{"formula": "Nb1 Ru1 Ti1 W1", "sg": "Pmmm", "xc": "PBEsol", "remark": "without LO-TO splitting", "maximum zone-center phonon frequency (no LO-TO splitting) [cm⁻¹]": 299}
{"formula": "Ga2Al3P4As", "sg": "Imm2", "case": "at 8 GPa", "xc": "r2SCAN", "volume per atom [Å^3/atom]": 19.3}
{"formula": "Br2 Ca1 Cl4 Pb2", "sg": "Cm", "xc": "r²SCAN+rVV10", "CBM effective mass [m₀]": 0.62}
{"formula": "Mg2ZnCu2O5", "sg": "Imm2", "xc": "r2SCAN", "density of states within about 0.2 eV of the Fermi energy [states/eV per atom]": 0.236, "spin polarization around the Fermi energy [%]": -99.16, "largest local magnetic moment (spin contribution) [μ_B]": 0.646}
{"formula": "L12 VIr3", "xc": "PBEsol+DMFT", "highest long-lived on-site d-electron moment in the paramagnetic (PM) phase [μ_B]": 0.151, "highest instantaneous on-site magnetic moment of the d electrons [μ_B]": 1.816, "QP mass enhancement": 1.092}
{"formula": "As2 Ca3 La3 P1 S3", "sg": "Cm", "xc": "HSE06", "average distance between As and its 6 nearest neighbours [angstrom]": 2.976, "average distance between P and its 6 nearest neighbours [angstrom]": 2.937}
{"formula": "Mo1 S2", "sg": "P42/mnm", "xc": "PBEsol+DMFT", "highest long-lived on-site d-electron moment in the paramagnetic (PM) phase [μ_B]": 0.237, "highest instantaneous on-site magnetic moment of the d electrons [μ_B]": 1.796, "QP mass enhancement": 1.209}
{"formula": "Nb2 O5", "sg": "C2/m", "xc": "LDA", "one-third of the trace of the high-frequency dielectric tensor": 4.339, "direction-averaged n(0)": 2.083, "measured": "Nb2 O5 (B, C2/c): refractive index = 2.64 (at 632.8 nm)"}
{"formula": "P4Se3", "sg": "Pnma", "case": "on the lattice of As4Se3", "xc": "HSE06+D3(BJ)", "theoretical minimum direct energy gap [eV]": 2.371}
{"formula": "K2 Mg3 Na2 P4 Zn1", "sg": "Fmm2", "xc": "AM05", "volume per atom [Å^3/atom]": 22.6}
{"formula": "Al1 Pd3", "sg": "P4/mbm", "xc": "PBEsol", "volume per atom [Å^3/atom]": 14.3}
{"formula": "Ca4 Cl5 P1", "sg": "C2/m", "case": "+2% [100] uniaxial strain", "xc": "WC", "volume per atom [Å^3/atom]": 27.4}
{"formula": "hcp Sr", "xc": "r2SCAN", "bulk modulus K [GPa]": 12, "measured": "Sr (Fm-3m): bulk modulus = 11.8 GPa (isothermal)"}
{"formula": "Ag2 C3 Cs2 Si1", "sg": "Pmm2", "xc": "PBEsol+D3(BJ)", "remark": "doubtful: it relaxed to a cell whose proportions differ from the given one's by over 8%", "ΔHf [eV/atom]": 0.71}
{"formula": "scheelite-type LuVO4", "sg": "I41/a", "xc": "PET-OMAD-S (machine-learned potential)", "volume per atom [Å^3/atom]": 11.3, "measured": "LuVO4 (I41/amd): volume = 12.80 Å³/atom (298 K, diffraction)"}
{"formula": "Cd3ZnSe4", "sg": "I-42m", "xc": "HSE06", "remark": "without LO-TO splitting", "maximum zone-center phonon frequency (no LO-TO splitting) [cm⁻¹]": 199}
{"formula": "Cu1 Hf4 Pd1", "sg": "P4/mmm", "xc": "vdW-DF-cx", "volume per atom [Å^3/atom]": 18.5}
{"formula": "Mg2Cd2Hg2TeS5", "sg": "C2", "case": "-1.5% uniaxial strain along [010]", "xc": "r2SCAN", "wavenumber of the lowest-lying optical phonon at the Brillouin zone centre (negative if imaginary) [cm⁻¹]": 18.11}
{"formula": "gamma'-MoC", "case": "at 12 GPa", "xc": "HISS", "theoretical energy band gap [eV]": 0.00, "measured": "MoC (phase not stated) at ambient pressure: band gap = 0 eV (a metal, no gap)"}
{"formula": "Mo1 N1 Nb1", "sg": "P4/nmm", "case": "(001) plane strained biaxially by -2%", "xc": "PBEsol", "volume per atom [Å^3/atom]": 11.9}
{"formula": "Rb2AuCl", "sg": "Cmcm", "case": "-2.4% uniaxial strain along [010]", "xc": "r2SCAN", "volume per atom [Å^3/atom]": 36.1}
{"formula": "Ni2 Pt1 W1", "sg": "I-4m2", "xc": "HSE06", "wavenumber of the lowest-lying optical phonon at the Brillouin zone centre (negative if imaginary) [cm⁻¹]": 146.5}
{"formula": "Fe1 Hf1 Sb2", "sg": "P-3m1", "xc": "PBEsol", "volume per atom [Å^3/atom]": 20.0}
{"formula": "Ba7 O8 Sr1", "sg": "P-6m2", "xc": "LDA", "remark": "doubtful: it includes the strain energy of another functional's geometry", "ΔE_mix vs. P63/mmc BaO and P63/mmc SrO [meV per atom]": 12.38}
{"formula": "Au1 Cu1 K2 Se2", "sg": "C2/m", "xc": "LDA", "volume per atom [Å^3/atom]": 28.6}
{"formula": "Cd2 K2 S4 Sr1", "sg": "C2/m", "case": "in the K2SrZn2S4 lattice", "xc": "HSE06", "theoretical energy band gap [eV]": 2.76}
{"formula": "Nb4 Rh4 Sb1 Sn3", "sg": "P-43m", "case": "(111) plane strained biaxially by -1%", "xc": "PBEsol", "density of states within about 0.4 eV of the Fermi energy [states/eV per atom]": 0.837, "strain energy Es [meV per atom]": 3.176, "average in-plane stress (σxx + σyy)/2 (tensile > 0) [GPa]": -2.700}
{"formula": "Al1 Fe4 Ge2 V1", "sg": "R-3m", "xc": "HSE06", "remark": "doubtful: it includes the strain energy of another functional's geometry", "ΔHf [eV/atom]": 0.18}
{"formula": "LuH2O2Cl", "sg": "P21/m", "xc": "PBEsol", "theoretical minimum direct energy gap [eV]": 4.655}
{"formula": "Al2 Ca1 Ni3", "sg": "P6/mmm", "xc": "HSE06", "density of states within about 0.2 eV of the Fermi energy [states/eV per atom]": 0.240}
{"formula": "Mo1 Te4 V1", "sg": "P-6m2", "case": "-1.5% [1-100] uniaxial strain", "xc": "B3LYP", "magnetic moment per atom [μB per atom]": 0.17}
{"formula": "Si5C3Ge2", "sg": "I-4m2", "case": "+0.8% biaxial strain in the (001) plane", "xc": "r²SCAN-L", "remark": "doubtful", "strain energy Es [meV per atom]": 0.785}